InGaAl₂P₄ (R3m, No. 160) was studied in DFT-PBEsol, where its cell volume per atom equals 21.5 Å^3/atom.
Ge₅Sn₃ (Pmm2, No. 25) was studied in DFT-PBEsol, where its cell volume per atom equals 27.1 Å^3/atom.
Within HSE06@PBE, CaCO₃ (Pnma, No. 62) is found to have a calculated Eg of 7.01 eV.
In the lab, CdS (P63mc) shows a formation enthalpy of -148.8 kJ/mol (powder, 298 K, oxide melt drop solution calorimetry). rock-salt CdS (Fm-3m) was studied in MACE-MPA-0 (machine-learned potential) (remark: doubtful: it includes the strain energy of another functional's geometry), where its E_f equals -0.50 eV atom⁻¹.
Within DFT-PBE, an ultrathin sheet of Pb₂Sn₂I₇Br (remark: doubtful) is found to have an electron affinity (EA) of 4.04 eV.
Bi₂Sb₂S₃Se₃ (R3m, No. 160) (+1.5% uniaxial strain along [1-100]) was studied in HSE03, where its calculated Eg equals 0.57 eV.
Zn5S4Te (R-3m) was studied in PET-MAD-S 1.6 (machine-learned potential), where its softest optical mode frequency at q = 0 (negative if unstable) equals 13.78 cm-1.
Hf2GeTiO8 (C222) was studied in DFT-HSE06, where its calculated minimum direct energy gap equals 4.736 eV.
Within DFT-PBEsol, Cd4Fe4CO (Pmmm) (on the lattice of Mn4Fe4CO) is found to have a ⟨dNN⟩ of 2.030 Å and a ⟨d⟩ from the Cd site to its 2 NNs of 1.887 Å.
Within MACE-MPA-0+D3(BJ) (machine-learned potential), Ta₂O₅ (Cmmm, No. 65) is found to have an energy difference ΔE with respect to the Pbam phase of -107.2 meV per atom.
In the lab, unstrained Be (P63/mmc) shows a volume of 8.11 Å³/atom (diffraction). Be (P6₃/mmc, No. 194) (-1.6% biaxial strain in the (0001) plane) was studied in PET-MAD-S 1.6 (machine-learned potential), where its cell volume per atom equals 7.7 Å^3/atom.
Within DFT-PBEsol, In2GaAlS6 (P-6m2) is found to have a D_calc of 4.177 g/cm^3, a ⟨dNN⟩ of 2.428 Å, a lattice parameter along the a axis of 3.947 Å, a unit-cell parameter c of 15.29 Å and a first-shell ⟨d⟩ at the S site of 2.464 Å.
cubic Laves phase CaPd₂ (at 6 GPa) was studied in DFT-PBEsol, where its cell volume per atom equals 17.5 Å^3/atom.
Na₂Mn₃VO₈ (R3̄m, No. 166) was studied in TPSS, where its density of states N(E) averaged over approximately EF ± 0.4 eV equals 0.471 states/eV per atom, its near-EF spin polarization equals 2.69 % and its largest local magnetic moment (spin contribution) equals 2.681 Bohr magnetons.
Within DFT-PBEsol, GaAlN₂ (P3m1, No. 156) (remark: without LO-TO splitting) is found to have a maximum zone-center phonon frequency (no LO-TO splitting) of 700 cm-1.
Hf₂Au (I4/mmm, No. 139) was studied in DFT-PBEsol, where its density of states N(E) averaged over approximately EF ± 0.2 eV equals 0.363 states/eV per atom and its average Fermi velocity equals 4.939 10⁵ m/s.
TlMnTiF₇ (Cmcm, No. 63) was studied in DFT-r2SCAN, where its total magnetic moment per atom equals 0.50 μ_B/atom.
Within SevenNet-l3i5 (machine-learned potential), LuGaO₃ (P6₃cm, No. 185) is found to have an isotropic shear modulus μ (Hill approximation) of 78.80 GPa, a Young's modulus (Voigt–Reuss–Hill average) of 204.8 GPa, a single-crystal elastic constant C11 of 239.1 GPa, a single-crystal elastic constant C12 of 110.9 GPa, a single-crystal elastic constant C13 of 137.2 GPa and a single-crystal elastic constant C33 of 306.3 GPa.
Ta₅NbN₃ (Cm, No. 8) (+1% biaxial strain in the (001) plane) was studied in PET-MAD-S 1.6 (machine-learned potential), where its energy relative to the unstrained structure equals 2.442 meV per atom and its ⟨σ∥⟩ (tension positive) equals 2.827 GPa.
Co₂PtCu (Cm, No. 8) was studied in MACE-MPA-0 (machine-learned potential) (remark: without LO-TO splitting), where its maximum zone-center phonon frequency (no LO-TO splitting) equals 226 cm-1.
LaOBiTe₂ (P4/nmm, No. 129) was studied in DFT (LDA), where its E_f equals -1.65 eV atom⁻¹.
Within DFT-PBE, Sc₂Au₂Sn (P4/mbm, No. 127) is found to have an E_f of -0.76 eV atom⁻¹.
Within DFT-PBEsol, NaLiBr₂ (P4/mmm, No. 123) (on the lattice of NaLiCl2) is found to have a softest optical mode frequency at q = 0 (negative if unstable) of 59.70 cm-1.
Experiment gives unstrained Al (Fm-3m) a volume of 16.41 Å³/atom (diffraction). Within DFT-PBEsol, fcc Al (+2% uniaxial strain along [111]) is found to have a cell volume per atom of 16.3 Å^3/atom.
Within PET-OMat-S (machine-learned potential), Zr4MgAlC2 (P-6m2) is found to have a cell volume per atom of 18.2 Å^3/atom.
Al₆P₅As (R3, No. 146) was studied in DFT-PBE, where its cell volume per atom equals 21.3 Å^3/atom.
Within DFT-PBEsol, Li₂Zn (P6/mmm, No. 191) is found to have a softest optical mode frequency at q = 0 (negative if unstable) of -64.85 cm-1.
MnCoAs (P4/nmm, No. 129) was studied in MACE-MPA-0 (machine-learned potential), where its single-crystal elastic constant C44 equals 40.16 GPa, its isotropic Poisson ratio (VRH) equals 0.306, its vL (polycrystal) equals 4.967 km/s, its transverse sound velocity vt of the polycrystalline aggregate equals 2.625 km/s and its Debye characteristic temperature from elastic data equals 365.1 K.
Within DFT-PBE, Fe₂ScIn₃S₈ (R3̄m, No. 166) (-0.75% biaxial strain in the (0001) plane) is found to have a cell volume per atom of 21.3 Å^3/atom.
Within AM05, AlPt₂ (I4/mmm, No. 139) is found to have a density of states N(E) averaged over approximately EF ± 0.2 eV of 0.366 states/eV per atom.
AgAlSeTe (Cc, No. 9) (-1.2% biaxial strain in the (001) plane) was studied in DFT-PBE, where its cell volume per atom equals 28.0 Å^3/atom.
Within DFT-PBEsol, LuCdGe (P63/mmc) (on the lattice of LuAuGe) is found to have a density of states N(E) averaged over approximately EF ± 0.2 eV of 0.432 states/eV per atom.